Simulation summary

* SrPd5 (P6/mmm): r2SCAN volume 19 Å³/atom [lab value: volume 18.37 Å³/atom (diffraction)]
* SnTeS (P21/c): r2SCAN+rVV10 density 4.72 g/cm³, energy above competing phases 89 meV/atom, cohesive energy 3.29 eV/atom
* Ta6Mo5Fe (Immm): r2SCAN shear modulus 91 GPa, Young's modulus 241 GPa
* Y2CoRu3 (R-3m): r2SCAN+rVV10 volume 17 Å³/atom
* Mn4Co5Ga (P4/mmm), (001) surface: r2SCAN work function 4.4 eV
* UNi4Cu (F-43m), (111) surface: RPBE adsorption energy of H by RPBE -0.59 eV, adsorption energy of S by RPBE -2.02 eV, adsorption energy of H less that of S by RPBE 1.43 eV
* KAlSb4 (Pnma): r2SCAN formation energy -0.3 eV/atom
* Ca2Pt8P (Amm2), (140) surface: r2SCAN surface energy 1.5 J/m2
* Sc4ZrN4 (I4/m): r2SCAN magnetic moment 0.0 μB/atom
* InGa7As8 (F-43m), interstitial Zn: a hydrogen-like model (on r2SCAN's band mass) (remark: a hydrogen-like estimate) defect's deepest level, from the nearer band edge 0.02 eV
* Ge2SbTe4 (C2/m), F(i): r2SCAN+rVV10 (remark: with the framework broken) binding energy of one added F atom 2.64 eV
* Pb9TiO11 (P4): HSE06 calculated band gap 2.4 eV